crystal & symmetry & system & measured & method & remark & atomic volume [Å^3/atom] \\
\hline
TiMoNi4Ag2 & P-4m2, no. 115 & - & - & HSE06 & - & 13.6 \\
tungsten digermanide (WGe2) & I4/mmm, no. 139 & ε_biax = +1.2% in the (001) plane & - & LAK & - & 15.6 \\
ZnGa2SiO6 & P-6m2, no. 187 & - & - & r2SCAN+D3(BJ) & - & 10.3 \\
PdPtBi2O8 & P2/m, no. 10 & ε_biax = +0.5% in the (100) plane & - & PBEsol & - & 12.9 \\
GdCoAl4 & Cmcm & - & - & PBEsol & - & 16.9 \\
V12As3P & Fm-3 & - & - & PET-MAD-S 1.6 (machine-learned potential) & - & 12.8 \\
tetramanganese nitride (Mn4N) & Pm-3m, no. 221 & uniaxially strained by +0.8% along [111] & unstrained Mn4N (Pm-3m): volume = 11.57 Å³/atom (diffraction) & r2SCAN & doubtful & 12.7 \\
Sr2Pt6Si & C2/m, no. 12 & uniaxially strained by +3% along [100] & - & r2SCAN & - & 18.8 \\
PtZn7 & Fm-3m, no. 225 & - & - & SevenNet-0 (machine-learned potential) & - & 14.4 \\
Y3C2 & R-3m, no. 166 & ε_biax = -1.6% in the (11-20) plane & - & r2SCAN & - & 20.9 \\
B2S2O9 & C2, no. 5 & ε_biax = +1.5% in the (001) plane & - & rev-vdW-DF2 & - & 10.9 \\
Mg2VO3 & Immm, no. 71 & uniaxially strained by +1% along [010] & - & HSE06 & - & 9.6 \\